First-principles data

Formula, Space group, Case, Method, Remark, Result, lab value
LaYMnRh2, "Pmmm, No. 47", -, SevenNet-l3i5 (machine-learned potential), -, E_form -0.64 eV/atom, -
Co4P4Se3S, R3, -, HLE16, doubtful, average high-frequency dielectric constant 27.48; mean long-wavelength refractive index 5.243, -
InCu5, "P-3m1, No. 164", -, TM, doubtful: it includes the strain energy of another functional's geometry, E_form 0.21 eV/atom, -
Ca3BeN2O, "P4/mmm, No. 123", -, r2SCAN, -, electron band mass 0.38 m₀, -
Hf5NbCo4, "P4/mmm, No. 123", -, PET-OMat-S (machine-learned potential), -, min. optical phonon freq. at Γ (imag. as negative) 41.01 1/cm, -
1T-Nb2CS2, -, under an applied pressure of 0.5 GPa, HSE06+D3(BJ), -, theoretical energy gap 0.00 eV, "Nb2CS2 (MXene) at ambient pressure: band gap = 0 eV (a metal, no gap)"
Sc5PSe4, "I4/m, No. 87", -, SCAN, -, density of states within about 0.2 eV of the Fermi energy 0.465 states/eV per atom, -
tetragonal strontium titanate, "I4/mcm, No. 140", -0.75% equibiaxial strain in (110), rigid-ion Morse (force field), doubtful, V/N 12.0 Å³ per atom, unstrained SrTiO3 (I4/mcm): volume = 11.84 Å³/atom (diffraction)
SrYFe2O5, "P4/mmm, No. 123", -, PBEsol+DMFT, -, maximum long-time d-shell magnetic moment in the paramagnetic phase 4.113 μ_B; maximum short-time (τ = 0) d-shell moment 4.177 μ_B, -
RhAl2, "Fm-3m, No. 225", -, rSCAN, -, density of states within about 0.2 eV of the Fermi energy 0.457 states/eV per atom; ⟨v_F⟩ 8.386 10⁵ m/s, -
CaIn2Sb, "P4/mmm, No. 123", -, optPBE-vdW, doubtful, ⟨v_F⟩ 7.300 10⁵ m/s, -
hafnium silicate, "Cmmm, No. 65", -, mBJ, -, theoretical energy gap 3.60 eV, HfSiO4 (amorphous): band gap = 6.0 eV
hexagonal zirconium ruthenium phosphide, -, -, PET-OMat-S (machine-learned potential), -, E_form -1.12 eV/atom, -
TiHf2TaSi4, "Pmmm, No. 47", +1.5% uniaxial deformation along [100], r2SCAN+rVV10, -, density of states within about 0.2 eV of the Fermi energy 0.487 states/eV per atom, -
MgPb3S3Se, "R3m, No. 160", -, PET-MAD-S 1.6 (machine-learned potential), -, G_Hill 27.83 GPa; Hill-averaged Young's modulus 72.01 GPa; C11 85.43 GPa; C12 39.48 GPa; C13 45.17 GPa; C33 95.66 GPa, -
Ca3NiMnO6, R-3c, "-3.6% biaxial strain in the (11-20) plane, other dimensions held", r2SCAN, not the ground state, largest local magnetic moment (spin contribution) 2.699 μ_B; median ħω of optical transitions 7.239 eV; elastic strain energy 35.95 meV/atom; mean in-plane stress σ_∥ (positive = tensile) -14.76 GPa, "unstrained Ca3NiMnO6 (R-3c): ordered moment = 2.2 μB (for Mn, neutron powder diffraction)"